Compound & Symmetry & System & Theory & Remark & Result & experiment \\
\hline
ScTiCu & #129 & - & LDA & - & density of states within about 0.2 eV of the Fermi energy 1.336 states/eV per atom & - \\
NbMo$_3$ & #225 & - & HSE06 & - & second-order elastic constant C$_{44}$ 88.20 GPa; VRH Poisson's ratio 0.310; polycrystalline longitudinal sound velocity 6.473 km/s; polycrystalline shear wave velocity 3.396 km/s; Debye temperature from elastic wave velocities 450.0 K & - \\
Ni$_6$GeSi$_2$ & #189 & - & SevenNet-0 (machine-learned potential) & - & second-order elastic constant C$_{44}$ 68.36 GPa; VRH Poisson's ratio 0.392; polycrystalline longitudinal sound velocity 5.584 km/s; polycrystalline shear wave velocity 2.358 km/s; Debye temperature from elastic wave velocities 351.7 K & - \\
Sr$_4$Li$_3$AgAs$_4$ & #44 & - & MS1 & doubtful: it includes the strain energy of another functional's geometry & E$_f$ -1.03 eV atom⁻¹ & - \\
HfZrTiMnAl$_3$ & #156 & - & SevenNet-l3i5 (machine-learned potential) & doubtful: the cells may differ in a second way, such as a distortion that only some of them made, so their differences needn't come from the stated change & ΔH$_{mix}$ relative to Hf$_2$TiMnAl$_3$ (P6mm) and Zr$_2$TiMnAl$_3$ (P6mm) 10.52 meV/atom & - \\
TaTi$_5$C$_3$ & #146 & - & PET-MAD-S 1.6 (machine-learned potential) & - & E$_f$ -0.80 eV atom⁻¹ & - \\
Pd$_4$Mg$_3$Al & #139 & - & r²SCAN & - & density of states within about 0.2 eV of the Fermi energy 0.390 states/eV per atom & - \\
ZrRu2TaN4 & P2/m & - & r²SCAN & - & mass density 10.59 g cm⁻³; ⟨d$_{NN}$⟩ 2.172 Å; unit cell dimension a 4.875 Å; lattice parameter b 3.269 Å; c-axis lattice parameter 5.655 Å; conventional unit cell angle β 112.7 deg & - \\
IrPTe & #198 & - & PBEsol & - & hole effective mass (harmonic mean over directions) 0.341 mₑ; G$_{Hill}$ 107.5 GPa; VRH Young's modulus 267.7 GPa; second-order elastic constant C$_{11}$ 364.1 GPa; second-order elastic constant C$_{12}$ 80.78 GPa & - \\
YVO$_4$ & #125 & - & RS-DDH & - & calculated band gap 4.00 eV & YVO4 (zircon, I41/amd): band gap = 3.8 eV (single crystal, optical absorption and reflectance) \\
Rh$_5$Cd & #123 & +2.4% uniaxial strain parallel to [110] & r²SCAN+rVV10 & - & density of states within about 0.2 eV of the Fermi energy 1.278 states/eV per atom; strain energy per atom 6.641 meV/atom; uniaxial stress (tension positive) 5.988 GPa & - \\
In$_3$TeS$_2$ & #12 & - & r²SCAN+rVV10 & - & electron effective mass 0.15 mₑ & - \\